Computed values

| formula | symmetry | case | functional | remark | ionization energy [eV] | lab value |
|---|---|---|---|---|---|---|
| InGa3Se4 | - | 2D sheet | GGA-PBEsol | doubtful | 5.93 | - |
| Si2CGe | P3m1 | (11-20)-oriented surface, 6.8 Å thin film | GGA-PBE | - | 4.52 | - |
| 3R-MoS2 | R3m | 2D sheet, thickness of 4 layers | HSE | doubtful | 5.47 | MoS2 (2H monolayer, P63/mmc): ionisation energy 6.02 eV (monolayer, UPS) |
| brookite (TiO2) | - | (010)-oriented surface, 9.2 Å thin film | LDA | - | 8.20 | TiO2 (phase not stated): ionisation energy 7.3 eV |